DFT results

Al3 As2 In1 N2 [P3m1, #156], [1-100], [11-20] shear strain component = +2.4% by HSE06 hybrid DFT -> electronic DOS in a window of about ±0.2 eV centered on the Fermi energy 0.034 states/eV per atom, strain energy E<sub>s</sub> 1.194 meV/atom, shear stress 0.930 GPa
scheelite-type ZrGeO<sub>4</sub>, (001) in-plane biaxial strain of +4.5% by DFT (PBEsol) -> volume per atom 11.0 Å³/atom; vs lab value: unstrained ZrGeO4 (I41/a): volume 10.41 Å³/atom (diffraction)